Ga₂AlAsSb₂ in Cmc2₁, #36 / PBEsol / unit-cell edge length a 4.220 Å / b 21.91 Å / length of lattice vector c 6.940 Å
NbMo₃C₂N₂ in P3m1, #156 / r²SCAN+rVV10 / density of states N(E) averaged over approximately E_F ± 0.4 eV 0.274 states/eV per atom
Ge₂SiN₄ in P2₁/m, #11 / PBEsol (remark: doubtful: it includes the strain energy of another functional's geometry) / formation energy -0.6 eV per atom
TaMoS₃Se in P3m1, #156, substitutional In on the Ta site (InTa), 1-in-4 replacement / r²SCAN+D3(BJ) / density of states N(E) averaged over approximately E_F ± 0.4 eV 0.170 states/eV per atom
rock-salt RbH(110) slab, film 16.8 angstroms in thickness / PBE / calculated lowest direct bandgap 2.670 eV; vs observed: bulk RbH (Fm-3m): optical gap 4.91 eV (at an unstated temperature, by optical transmission)
InGaAlAs₃ in Imm2, #44 / SCAN / calculated lowest direct bandgap 0.824 eV
Ca₂CuAl₇ in Cmm2, #35 / PBEsol / unit-cell edge length a 5.850 Å / b 5.866 Å / length of lattice vector c 11.36 Å
AuCuIn in Cmcm, #63 / LDA (VWN) / density of states N(E) averaged over approximately E_F ± 0.2 eV 0.280 states/eV per atom